First-principles data

## Sc<sub>2</sub>IrAg intermetallic (space group P4/mmm)
LDA+SOC results
DOS within ~0.2 eV of E<sub>F</sub>: 0.635 states/eV per atom
Fermi-surface average of v<sub>F</sub>: 4.389 10⁵ m/s

## TaV3Pt4 (space group I4/mmm)
AM05 results
DOS within ~0.4 eV of E<sub>F</sub>: 0.823 states/eV per atom

## WAu<sub>5</sub> intermetallic (space group R32)
SevenNet-0 (machine-learned potential) results
average volume per atom: 17.7 Å³ per atom

## cesium strontium mercury chloride Cs<sub>2</sub>SrHgCl<sub>6</sub> (space group Fm-3m)
DFT-LDA results
formation energy from the elements: -1.94 eV per atom

## AlB4N5 (space group R3m), at 5 GPa
r²SCAN results
frequency of the lowest Γ-point optical mode (negative values denote imaginary frequencies): 182.7 1/cm
average lattice thermal conductivity at 300 K: 212.6 W/(m K)
κ<sub>lat</sub> ⊥ c at 300 K: 276.2 W/(m K)
directionally averaged lattice thermal conductivity at 300 K without isotope scattering: 261.6 W/(m K)

## HfZrS<sub>3</sub>Se (space group Pm), under uniaxial strain of +1% in the [001] direction
r²SCAN+D3(BJ) results
frequency of the lowest Γ-point optical mode (negative values denote imaginary frequencies): 63.74 1/cm

## scandium molybdenum tin germanide Sc<sub>4</sub>Mo<sub>4</sub>Sn<sub>3</sub>Ge (space group I4mm)
GGA-PBEsol results
formation energy from the elements: -0.35 eV per atom

## LaHf2Cu3In6 (space group C2/m)
SOGGA results
formation energy from the elements: -0.14 eV per atom

## copper gallium tin oxide CuGaSn<sub>2</sub>O<sub>6</sub> (space group R3)
MACE-MPA-0 (machine-learned potential) results
C<sub>44</sub>: 37.72 GPa
ν (Hill average): 0.348
v<sub>L</sub> (polycrystal): 5.747 km/s
polycrystalline transverse sound velocity: 2.774 km/s
Debye temperature Θ<sub>D</sub> from the average sound velocity: 408.3 K

## Ni<sub>2</sub>AuCd intermetallic (space group P4/mmm)
rSCAN results
Fermi-surface average of v<sub>F</sub>: 3.110 10⁵ m/s

## magnesium cadmium telluride MgCd<sub>2</sub>Te<sub>3</sub> (space group P-3m1)
GGA-PBEsol results
DOS within ~0.2 eV of E<sub>F</sub>: 0.365 states/eV per atom

## InAl<sub>4</sub>N<sub>2</sub>P<sub>3</sub> (space group R3m)
r²SCAN results
formation energy from the elements: -0.62 eV per atom

## Si<sub>2</sub>SeS<sub>3</sub> (space group C2)
r²SCAN results
formation energy from the elements: -0.69 eV per atom

## MgCdTeS (space group Pm), shear strain of +3.6% between the [001] and [010] directions
HSE results
remark: without LO-TO splitting
ω<sub>max</sub>(Γ): 331 1/cm

## Ta<sub>2</sub>Co intermetallic (space group I4/mcm), ε<sub>biax</sub> = -2% in the (110) plane
GGA-PBEsol results
average volume per atom: 14.8 Å³ per atom
expt.: unstrained Ta2Co (I4/mcm): volume = 15.49 Å³/atom (diffraction)

## Cd5Se3Te2 (space group Imm2)
HSE results
average volume per atom: 31.4 Å³ per atom